First-principles data

[r2SCAN] alpha-quartz SiO2, V_O: metastable ε(2+/+) − E_v = 2.36 eV, metastable ε(+/0) − E_v = 0.86 eV
[HSE06] ScO2 (space group C2/m), S_O, Wyck. 4i, x/a = 0.4, y/b = 0, z/c = 0.55: ε(3+/2+) − E_v = 0.27 eV, E_c − ε(3+/2+) = 5.04 eV, ε(2+/0) − E_v = 1.61 eV, E_c − ε(2+/0) = 3.70 eV
[DD-RSH-CAM] Nb2P4O15 (space group P21), O_i: ε(+/0) − E_v = 3.98 eV, E_c − ε(+/0) = 3.91 eV, ε(0/2−) − E_v = 4.98 eV, E_c − ε(0/2−) = 2.92 eV
[r2SCAN] Cs2B12H12(110) surface (space group Fm-3), outermost layer H, subsurface 2 H, B and B2H2, from the bulk band edges: valence band maximum below the vacuum level = 7.41 eV
[HSE06] α-quartz GeO2 (space group P3121), F on O's site next to Y on Ge's site (remark: Y_Ge can rearrange into a lower defect): pairing energy (positive means attraction) for F_O⁺ + Y_Ge⁰ -> (F_O-Y_Ge)⁺ = 1.44 eV, pairing energy (positive means attraction) for F_O⁺ + Y_Ge⁻ -> (F_O-Y_Ge)⁰ = 1.96 eV, pairing energy (positive means attraction) for F_O⁻ + Y_Ge⁻ -> (F_O-Y_Ge)²⁻ = 0.20 eV
[r2SCAN] LaTaON2 (space group Fmmm): computed smallest direct gap including spin–orbit coupling (SOC) = 1.04 eV; vs lab value: LaTaON2 (alloy, Imma): band gap = 2.0 eV (optical measurement)
[r2SCAN] orthorhombic Co2Si, Ge at infinite dilution (remark: it replaces Si): enthalpy of solution at saturation = 0.32 eV, change in volume on solute incorporation = 2.7 Å³ per solute atom
[r2SCAN] Ta3Ga2 (space group P4/mbm), (100) surface, ending in Ta over Ga and, on the other side, ending in Ga over Ta: averaged surface energy E_surf = 2.70 J/m², average isotropic surface stress (positive = tensile) = 2.1 N/m
[r²SCAN with HSE06 band edges] AgAsTeO6 (space group P-31c), Sr_Ag, in equilibrium with the competing phases the host would decompose into (remark: further charges may be stable): formation energy (E_F = E_g/2) = 0.24 eV
[r2SCAN] LaIr3B2(10-11) surface (space group P6/mmm), outermost layer half a layer of Ir, subsurface B: surface energy γ = 1.50 J/m²
[r²SCAN+rVV10] Ce2Sb(103) surface (space group I4/mmm), outermost layer Ce, subsurface Sb and, on the other side, outermost layer Sb, subsurface Ce: averaged surface energy E_surf = 1.14 J/m², average isotropic surface stress (positive = tensile) = 0.8 N/m
[r2SCAN] C14 WBe2(10-10) surface, outermost layer half a layer of Be, subsurface W2Be: E_vac − E_F = 4.43 eV
[r²SCAN with HSE06 band edges] low-pressure Mg3BN3, C_N, Wyckoff 4e, x = 0, y = 0, z = 0.08 (remark: further charges may be stable): ε(0/−) − E_v = 0.89 eV, E_c − ε(0/−) = 1.65 eV
[HSE06] β-Ga2O3 (space group C2/m), N_O–Al_Ga (remark: shallow levels aren't counted): lowest stable q = -1 e
[r²SCAN with HSE06 band edges] Ag3AsS4 (space group Pmn21), Ag_i, optimal growth conditions for forming the defect (remark: further charges may be stable): formation energy (E_F = E_g/2) = 0.60 eV
[DD-RSH-CAM] HfO2 (space group Pca21), interstitial Ar (remark: further charges may be stable): ε(4+/3+) − E_v = 1.17 eV, E_c − ε(4+/3+) = 6.02 eV, ε(3+/2+) − E_v = 1.66 eV, E_c − ε(3+/2+) = 5.53 eV, ε(2+/0) − E_v = 2.12 eV, E_c − ε(2+/0) = 5.07 eV
[r2SCAN] LaNiBi(111) surface (space group F-43m), outermost layer Bi, subsurface Ni, from the bulk band edges: valence band maximum below the vacuum level = 4.96 eV
[r2SCAN] V0.75Sc0.25Ni2Sn (space group Fm-3m), random substitutional alloy: mixing enthalpy ΔH_mix = -14.5 meV atom⁻¹, regular-solution coefficient of the mixing energy = -0.310 eV per shared site, density = 8.49 g/cm^3, unit-cell volume increase over the Vegard value = 0.0 %
[r²SCAN with HSE06 band edges] AgCuHgSiS4 (space group I-4), P_Si, optimal growth conditions for forming the defect: formation energy (E_F = E_g/2) = 0.25 eV
[r²SCAN with HSE06 band edges] Sr5Ti2N6 (space group C2/c), N_i, optimal growth conditions for forming the defect: formation energy in the +1 charge state with the Fermi level at the valence band maximum = 0.65 eV, formation energy in the 0 charge state with the Fermi level at the valence band maximum = 1.32 eV, formation energy in the -1 charge state with the Fermi level at the valence band maximum = 2.94 eV, formation energy in the -2 charge state with the Fermi level at the valence band maximum = 5.99 eV, formation energy in the -3 charge state with the Fermi level at the valence band maximum = 7.38 eV
[r²SCAN with HSE06 band edges] Cd3(AsO4)2 (space group P21/c), Si_As, Wyckoff position 4e (0.08, 0.64, 0.89), at the chemical potential limit most favorable to the defect (remark: further charges may be stable): formation energy in the 0 charge state with the Fermi level at the valence band maximum = 1.57 eV, formation energy in the -1 charge state with the Fermi level at the valence band maximum = 3.21 eV
[HSE06] SrCuScTe2S(130) surface (space group Cmcm), outermost layer Cu, subsurface SrS, from the bulk band edges: electron affinity (EA) = 3.55 eV
[r²SCAN+rVV10] Gd3MnI3(10-1) surface (space group P21/m), outermost layer I, subsurface I and Gd: directionally averaged tensile surface stress = 0.0 N/m
[r2SCAN] Sc3MgO(111) surface (space group Pm-3m), outermost layer half a layer of O, subsurface Sc3Mg: O surface-atom displacement along the outward normal, referenced to the slab center = -0.51 Å